DFT results

GeS₃SnTe (space group #156), -1.5% biaxial strain parallel to (0001)
functional: HSE06+D3(BJ)
mean atomic volume: 21.3 Å^3/atom

C₂CrMoTiV (space group #99)
functional: vdW-DF3-opt1
mean atomic volume: 11.0 Å^3/atom

Ta5Cu (space group P2/m)
functional: MACE-MPA-0 (machine-learned potential)
mean atomic volume: 17.2 Å^3/atom

CdHg₄SeTe₄ (space group #160)
functional: PET-OMAD-S (machine-learned potential)
mean atomic volume: 33.4 Å^3/atom

Cu3NbSe3Te (space group R3m)
functional: vdW-DF-C09
mean atomic volume: 22.6 Å^3/atom

CdMg₃Se₄ (space group #115)
functional: DFT-PBEsol
mean atomic volume: 26.6 Å^3/atom

fergusonite LuO₄Ta (space group #15), [001] axis strained uniaxially by -0.5%
functional: r2SCAN+rVV10
mean atomic volume: 11.7 Å^3/atom
experiment: unstrained LuO4Ta (P2/c): volume = 11.92 Å³/atom (diffraction)

PZr (space group #225)
functional: DFT-PBEsol
mean atomic volume: 17.9 Å^3/atom
experiment: volume = 18.30 Å³/atom (diffraction)

GaInSe₄Sr (space group #23)
functional: MACE-MPA-0 (machine-learned potential)
mean atomic volume: 29.2 Å^3/atom

GaP (space group #136)
functional: DFT (r2SCAN)
mean atomic volume: 21.4 Å^3/atom
experiment: GaP (F-43m): volume = 20.24 Å³/atom (diffraction)

LuNOZn (space group #51)
functional: r2SCAN+D4
mean atomic volume: 13.3 Å^3/atom

Zr3N2 (space group R-3m), -1.2% uniaxial strain along [1-100]
functional: HSEsol
mean atomic volume: 14.0 Å^3/atom